compound & symmetry & theory & remark & result & experimental value \\
\hline
SnLa₄Se₂S & #139 & DFT (PBEsol) & - & transverse speed of sound in a polycrystal 2.392 km/s; elastic Debye temperature 260.2 K & - \\
Ga₂In₂P₃As & #35 & DFT (PBEsol) & - & volume 23.3 Å³/atom & - \\
Bi₃SbS₃Te₃ & #6 & r²SCAN+D3(BJ) & - & calculated smallest direct gap 0.656 eV & - \\
YInSc₂N₄ & #10 & DFT (r2SCAN) & - & hole mass (harmonic mean over directions) 0.445 m_e & - \\
Al3As2Sb & I-4m2 & mTASK & - & hole mass (harmonic mean over directions) 0.288 m_e & - \\
Ti2N & Pmmn & HSEsol & - & calculated band gap 0.00 eV & - \\
Al₉ScZr₂ & #164 & MS-B86bl & - & density of states within about 0.4 eV of the Fermi level 0.365 states/eV per atom; energy of mixing from ScAl3 and ZrAl3 in the Pm-3m structure -0.304 meV/atom & - \\
WSiC2 & P63mc & BEEF-vdW & - & volume 11.8 Å³/atom & - \\
AgCuFr₂SO₃ & #8 & DFT (r2SCAN) & doubtful: the cell and its end members may not have kept one structure & energy of mixing from Fr2CuAgO4 and Fr2CuAgS4 in the Amm2 structure 48.46 meV/atom & - \\
GaZr₂Sb₃ & #115 & PET-OMAD-S (machine-learned potential) & - & lowest optical phonon at the zone centre (negative if imaginary) 78.16 cm⁻¹ & - \\
lanthana & #167 & DFT-LDA & - & volume 16.7 Å³/atom & La2O3 (Ia-3): volume 18.62 Å³/atom (diffraction) \\
VHfP & #189 & PBEsol+SOC & - & net magnetic moment 0.26 μB/atom & - \\
InAl₃P₃Bi & #156 & LAK & - & volume 25.1 Å³/atom & - \\
Sn3Ge11 & R3m & DFT (PBEsol) & - & elastic Debye temperature 290.4 K & - \\
Sb4Se4Br3Cl & P3m1 & DFT (r2SCAN) & - & mean electron effective mass 0.33 m_e & - \\
MgZn4SeTe4 & R3m & WC & - & calculated band gap 0.89 eV & - \\